Calculated properties

crystal, space group, method, result, observed
BiTaO4, #52, "HSE06, corrected for spin-orbit coupling", calculated smallest direct gap 4.26 eV, "BiTaO4 (P-1): band gap = 3.06 eV (powder, UV-vis diffuse reflectance)"
rock-salt PbSe, -, PBE+D3, ωTO(Γ) 53.1 cm^-1, zone-centre TO phonon = 44 cm⁻¹ (300 K)